First-principles data

Formula & Space group & Case & Functional & Remark & Result & lab value \\
\hline
rock-salt BaO & - & +0.8% uniaxial strain along [001] & rigid-ion Morse (force field) & - & energy relative to the unstrained cell 0.539 meV/atom; uniaxial stress, positive in tension 1.021 GPa & - \\
CaOSZn & P6₃mc & +1.5% uniaxial strain along [11-20], other dimensions held & SCAN+rVV10 & - & calculated band gap 3.26 eV & unstrained CaOSZn (P63mc): band gap = 3.7 eV (experimental value quoted from Sambrook et al. 2007) \\
BMg₃N₃ & P6₃/m & - & HSE06 hybrid DFT & - & calculated smallest direct gap 3.774 eV; hole mass (harmonic mean over directions) 1.717 m_e & - \\
MoNi2 & Immm & on the lattice of MoPt2 & PET-MAD-S 1.6 (machine-learned potential) & - & lowest optical phonon at the zone centre (negative if imaginary) 90.57 cm⁻¹ & - \\
La3AuGa2 & P4/mmm & - & WC & - & calculated band gap 0.00 eV & - \\
Ba₃OSi & Imma & at 4.5 GPa & r2SCAN meta-GGA & without LO-TO splitting & top optical phonon 354 cm⁻¹ & - \\
CaMgO₂ & P4/nmm & - & DFT (PBEsol) & without LO-TO splitting & top optical phonon 682 cm⁻¹ & - \\
LaCu2InO4 & P-3m1 & - & SevenNet-0 (machine-learned potential) & - & bulk modulus 100 GPa & - \\
Ca₂GaLaN & P4/mmm & - & r2SCAN meta-GGA & - & density 4.223 g/cm³; mean distance to the nearest neighbour 2.648 Å; lattice constant a 4.854 Å; lattice constant c 5.054 Å; mean distance from the Ga site to its 12 nearest neighbours 3.480 Å & - \\
AuZn & I4₁/amd & - & WC & - & energy of formation -0.24 eV per atom & AuZn (Pm-3m): formation enthalpy = -46.1 kJ/mol (298 K) \\
CsInO₂ & R3̄m & - & PBEsol+D3 & - & elastic constant C13 45.31 GPa; elastic constant C33 169.1 GPa; elastic constant C44 34.48 GPa; Poisson's ratio (Hill average) 0.284; longitudinal speed of sound in a polycrystal 4.707 km/s; transverse speed of sound in a polycrystal 2.586 km/s & - \\
S₃Sc₂ & Fddd & - & DFT (PBEsol) & - & lattice constant a 7.320 Å; lattice constant b 10.28 Å; lattice constant c 21.83 Å; density 3.010 g/cm³; mean distance to the nearest neighbour 2.543 Å; mean distance from S to its 4 nearest neighbours 2.555 Å & density = 2.89 g/cm³ (pycnometer) \\
CrMo₃Ru₂ & R3̄m & - & DFT (PBEsol) & doubtful & density of states within about 0.2 eV of the Fermi level 0.704 states/eV per atom & - \\
TiNbMoCu & F-43m & +1% biaxial strain in the (001) plane & DFT (PBEsol) & - & volume 15.3 Å³ per atom & - \\
AlGa₃InSb₅ & R3m & - & DFT (PBEsol) & - & calculated band gap 0.00 eV & - \\
AlV₂ & I4/mmm & - & DFT (PBEsol) & - & volume 13.8 Å³ per atom & - \\
Al₂AuBaPt & I4mm & - & DFT (PBEsol) & - & lowest optical phonon at the zone centre (negative if imaginary) 77.21 cm⁻¹; resistivity from phonons at 300 K (in the basal plane) 20.27 μΩ cm; resistivity from phonons at 300 K (along c) 61.04 μΩ cm; electron-phonon coupling constant λ 0.682; electrons' mean free path at 300 K 4.966 nm & - \\
BaGa₂O₄ & P2₁ & on the lattice of SrGa2O4 & DFT (PBEsol) & - & lowest optical phonon at the zone centre (negative if imaginary) 60.26 cm⁻¹; mean electronic relative permittivity 3.605; long-wavelength refractive index (mean over directions) 1.899 & - \\
SiVW & I4mm & - & HSE06 hybrid DFT & doubtful: differences from other cells or methods may come from unequal k-meshes, smearings or other settings; without LO-TO splitting & top optical phonon 369 cm⁻¹ & - \\
Rh₂RuZn & Cmmm & - & DFT (PBEsol) & - & bulk modulus 256 GPa & - \\
AsBaHgRb & F4̄3m & - & DFT (PBEsol) & - & volume 32.5 Å³ per atom & - \\
Pd₃S₂ & R32 & - & r2SCAN-L & - & energy of formation -0.26 eV per atom & - \\
CN₃Ta₄ & Cmm2 & - & PET-OMat-S (machine-learned potential) & - & bulk modulus 329 GPa & - \\
BaCuLaO₄ & I4mm & +1% biaxial strain in the (001) plane & MACE-MPA-0 (machine-learned potential) & - & volume 14.7 Å³ per atom & - \\
CsMg4PAs2 & P4/mmm & +2% biaxial strain in the (100) plane & r2SCAN meta-GGA & - & volume 27.3 Å³ per atom & - \\
Ta₄W & R3̄m & -1.5% uniaxial strain along [11-20] & MACE-MPA-0 (machine-learned potential) & without LO-TO splitting & top optical phonon 157 cm⁻¹ & - \\
Li₃NaTe₂ & P4̄m2 & - & WC & - & mean electron mass 0.28 electron masses & - \\
Be₂CdTe₄Zn & P3m1 & - & DFT (PBEsol) & without LO-TO splitting & top optical phonon 481 cm⁻¹ & - \\
PtSe & R3m & +1% biaxial strain in the (0001) plane & r2SCAN+SOC & - & calculated band gap 0.00 eV & - \\
Si₃Sn & P4̄m2 & at 2 GPa & PET-MAD-S 1.6 (machine-learned potential) & - & mean lattice thermal conductivity at 300 K 59.95 W/(m K); lattice thermal conductivity across the c axis at 300 K 65.43 W/(m K); lattice thermal conductivity along the c axis at 300 K 48.98 W/(m K); mean lattice thermal conductivity at 300 K with a single isotope of each element 67.10 W/(m K) & - \\
InAlN2 & R-3m & at 3 GPa & DFT (PBEsol) & - & lowest optical phonon at the zone centre (negative if imaginary) 190.2 cm⁻¹; lattice thermal conductivity across the c axis at 300 K 14.51 W/(m K) & - \\
CsKO₂Tl₂ & Cm & - & HSE06 hybrid DFT & without LO-TO splitting & top optical phonon 368 cm⁻¹ & - \\